Q: What does GGA-PBE give for ω-Ti?
A: The lattice parameter a is 4.580 Å, the length of lattice vector c is 2.832 Å, the ρ is 4.636 g/cc, the average nearest-neighbor distance is 2.707 Å, the minimum distance from Ti to its nearest neighbors is 2.644 Å and the maximum first-shell bond length around titanium is 2.999 Å.
In experiments on it, a = 4.625, c = 2.813 Å (ω, hP2, metastable, decompressed). In experiments on Ti (α (hcp), P63/mmc), the density is 4.54 g/cm³ (293 K).

Task: estimate the GGA-PBEsol result for CuPt-ordered In2PAs (+1% uniaxial strain along [0001]).
Answer: theoretical band gap 0.00 eV

Task: estimate the HSE06@PBE result for trigonal ZnSiN2 (P3m1, no. 156) (+1.5% biaxial strain in the (0001) plane).
Answer: theoretical band gap 2.09 eV

Task: estimate the PET-OMat-S+D3(BJ) (machine-learned potential) result for tetragonal barium lead zirconium oxide (BaPbZr2O6) (P4/mmm, no. 123).
Answer: V/N 14.7 Å³ per atom

Q: What does DFT-LDA give for Sn3GeSi2N8 (Imm2) (+2.25% shear strain between [001] and [010])?
A: The theoretical minimum vertical band gap is 0.990 eV.

Task: estimate the r²SCAN result for tetragonal bismuth scandium aluminum oxide (Bi2ScAlO6) (P4/mmm, no. 123).
Answer: theoretical minimum vertical band gap 1.507 eV

Task: estimate the GGA-PBE result for hexagonal MnNBr (P-6m2, no. 187) (remark: not the ground state).
Answer: largest local spin magnetic moment μ_spin 4.794 μ_B

Task: estimate the GGA-PBE result for ferroelectric LiNbO3 (remark: doubtful: it includes the strain energy of another functional's geometry).
Answer: ΔH_f -2.59 eV/atom
In experiments on it, the formation enthalpy is -1342 kJ/mol (rhombohedral, powder, 298 K, oxide melt solution calorimetry with thermochemical cycle).

Task: estimate the GGA-PBEsol result for rhombohedral scandium indium aluminum oxide (ScIn2AlO6) (R3, no. 146) (remark: doubtful).
Answer: hole effective mass (harmonic mean over directions) 1.536 m₀

Q: What does GGA-PBE give for tetragonal GeWO5 (I4mm, no. 107) (at 8 GPa) (remark: doubtful)?
A: The electron effective mass m* is 1.07 m₀.

Task: estimate the GGA-PBEsol result for tetragonal SnSi4C5 (I-4m2, no. 119).
Answer: lattice parameter a 3.170 Å, length of lattice vector c 22.55 Å, ρ 4.265 g/cc, average nearest-neighbor distance 1.923 Å, minimum distance from Sn to its nearest neighbors 2.118 Å and maximum first-shell bond length around tin 2.118 Å

Task: estimate the GGA-PBEsol result for fcc Ni.
Answer: near-Fermi-level density of states (DOS, window half-width ≈ 0.2 eV) 1.700 states/eV per atom, ⟨v_F⟩ 2.829 10⁵ m/s, electron spin polarization in an energy window around E_F -79.48 % and largest local spin magnetic moment μ_spin 0.718 μ_B
Experimentally, it has an ordered moment of 0.6 μB (for Ni, reduced to saturation at 0 K).